Calculations on Pd4Se (P-421c) with AM05 yield an atomic volume of 15 Å³ per atom. Calculations on WPt5 (P-62m) (at 6 GPa) with r2SCAN+SOC yield an atomic volume of 15 Å³ per atom. Measurements on ZnS (10-layer polytype, P63mc) find a volume of 19.76 Å³/atom (diffraction). With Stillinger-Weber (force field), we obtain for 18R-zinc sulfide (R3m) an atomic volume of 20 Å³ per atom. With r2SCAN, we obtain for Pb2SnCa3Se6 (C2/m) an atomic volume of 28 Å³ per atom. With PBEsol, we obtain for Ti2Ru6B (Fm-3m) an atomic volume of 13 Å³ per atom. With PBEsol, we obtain for CdBeO2 (P-4m2) an atomic volume of 11 Å³ per atom. With r2SCAN-L, we obtain for Ag3Pt5 (Amm2) an atomic volume of 16 Å³ per atom. Calculations on Pb3Ca2O8 (C2/m) (pressurized to 10 GPa) with r2SCAN yield an atomic volume of 14 Å³ per atom. Calculations on ZnCd2S3 (Imm2) with PET-OMAD-S (machine-learned potential) yield an atomic volume of 23 Å³ per atom. Calculations on ZnCs2F5 (P4/mmm) with LDA yield an atomic volume of 19 Å³ per atom. Calculations on PdPt7Ge2 (Cm) with HSE06 yield an atomic volume of 16 Å³ per atom. With CAM-B3LYP, we obtain for ScLuB2O6 (R-3) (uniaxial [0001] strain of -1%) an atomic volume of 11 Å³ per atom.